Simulation summary

Crystal	Symmetry	Case	Functional	Remark	Ionisation energy [eV]	experiment
cuprite cuprous oxide (111)	-	film thickness 7.3 Å	GGA-PBEsol	-	4.91	ionisation energy 5.78 eV ((111) face, 90 K, 6 eV laser photoemission)
rutile tin dioxide (001)	-	film thickness 6.5 Å	revPBE+D3(BJ)	-	6.93	SnO2 (P42/mnm): ionisation energy 7.9 eV (valence band maximum relative to vacuum)
ordered Cd₀.₅Hg₀.₅Te (112̄0)	P3m1	film thickness 6.9 Å	GGA-PBEsol	-	5.32	-
ordered Ge₀.₅Si₀.₅O₂ (100)	Cmmm	film thickness 6.1 Å	r²SCAN	-	8.58	-
Rb₂PdC₂ (112̄0)	P3̄m1	film thickness 8.0 Å	GGA-PBEsol	-	2.77	-
wurtzite silicon carbide (101̄0)	-	H-terminated 16.0 Å slab	GGA-PBE	-	4.95	-
W₂MoS₃Se₃	-	freestanding sheet	r²SCAN	doubtful	5.49	-
ordered CdSe₀.₅Te₀.₅ (112̄0)	P3m1	film thickness 9.1 Å	PBE+D3	-	5.60	-